When HgGa2S4 (I-4) is measured, the volume is 22.21 Å³/atom (diffraction). vdW-DF3-opt2 gives defect chalcopyrite HgGa2S4 in I-4 an atomic volume of 23 A^3/atom.